1. cubic rhenium trioxide, under an applied pressure of 15 GPa: revPBE average volume per atom 12.8 Å³/atom; vs experiment: ReO3 (Pm-3m) at ambient pressure: volume = 13.02 Å³/atom (diffraction)
2. half-Heusler ScAuSn in F-43m: PET-OMat-S (machine-learned potential) average volume per atom 23.0 Å³/atom; vs experiment: volume = 22.04 Å³/atom (diffraction)
3. Sc3AlN4 in R-3m: PET-OMAD-S (machine-learned potential) average volume per atom 10.4 Å³/atom
4. chalcopyrite lithium gallium telluride: GGA-PBEsol average volume per atom 29.4 Å³/atom
5. rock-salt rubidium bromide: GGA-PBEsol average volume per atom 40.2 Å³/atom; vs experiment: volume = 40.65 Å³/atom (diffraction)
6. tetragonal Na2HgO2 in I4/mmm, -4.5% isotropic strain within the (001) plane: PBE+D3(BJ) average volume per atom 14.2 Å³/atom; vs experiment: unstrained Na2HgO2 (I4/mmm): volume = 15.58 Å³/atom (diffraction)
7. CdIn2 in Fm-3m: PBE+SOC average volume per atom 28.6 Å³/atom
8. half-Heusler ScNiSb, +1.5% isotropic strain within the (001) plane: GGA-PBEsol average volume per atom 18.7 Å³/atom
9. CrB-type nickel monoboride, +2% isotropic strain within the (001) plane: GGA-PBEsol average volume per atom 8.0 Å³/atom; vs experiment: unstrained NiB (Cmcm): volume = 8.02 Å³/atom (diffraction)
10. tetragonal niobium arsenide in I41md, under an applied pressure of 2.5 GPa: GGA-PBE average volume per atom 17.4 Å³/atom; vs experiment: NbAs (I41md) at ambient pressure: volume = 17.39 Å³/atom (diffraction)
11. tetragonal AlB2As3 in I-4m2: r2SCAN meta-GGA average volume per atom 16.6 Å³/atom
12. rhombohedral RbLuS2 in R-3m: optB88-vdW average volume per atom 26.2 Å³/atom; vs experiment: volume = 26.25 Å³/atom (293 K, diffraction)
13. NaCl-type zinc telluride: GGA-PBE average volume per atom 23.8 Å³/atom; vs experiment: ZnTe (F-43m): volume = 28.22 Å³/atom (diffraction)
14. rhombohedral InAlN2 in R3m, +1.5% isotropic strain within the (0001) plane: PET-OMAD-S+D3(BJ) (machine-learned potential) average volume per atom 12.9 Å³/atom
15. B2 RuZr in Pm-3m: GGA-PBE average volume per atom 17.5 Å³/atom; vs experiment: volume = 17.21 Å³/atom (diffraction)
16. rhombohedral Mg2TiSiO6 in R3: PET-OMAD-S (machine-learned potential) average volume per atom 9.5 Å³/atom
17. antifluorite rubidium sulfide, -1.6% isotropic strain within the (001) plane: SevenNet-0 (machine-learned potential) average volume per atom 39.3 Å³/atom; vs experiment: unstrained Rb2S (Fm-3m): volume = 37.31 Å³/atom (diffraction)
18. trigonal HfTi2C3 in P-3m1: r2SCAN meta-GGA average volume per atom 10.9 Å³/atom
19. fcc platinum, under an applied pressure of 10 GPa: GGA-PBEsol average volume per atom 14.6 Å³/atom; vs experiment: Pt (Fm-3m) at ambient pressure: volume = 15.08 Å³/atom (diffraction)
20. beta-magnesium silicide, -0.8% isotropic strain within the (001) plane: PET-MAD-S 1.6+D3(BJ) (machine-learned potential) average volume per atom 20.5 Å³/atom; vs experiment: unstrained Mg2Si (Fm-3m): volume = 21.22 Å³/atom (diffraction)
21. rhombohedral BeZnSeTe in R3m, +3% strain applied along the [0001] axis: GGA-PBEsol average volume per atom 22.5 Å³/atom
22. B2 RuAl in Pm-3m, at 2.5 GPa: PET-OMAD-S (machine-learned potential) average volume per atom 13.0 Å³/atom; vs experiment: RuAl (Pm-3m) at ambient pressure: volume = 13.39 Å³/atom (diffraction)
23. Ag in Fm-3m, +1.5% biaxial strain in the (001) plane: EAM (force field) average volume per atom 17.2 Å³/atom; vs experiment: unstrained Ag (Fm-3m): volume = 16.87 Å³/atom (diffraction)
24. cubic WNb in Pm-3m: r2SCAN meta-GGA average volume per atom 16.9 Å³/atom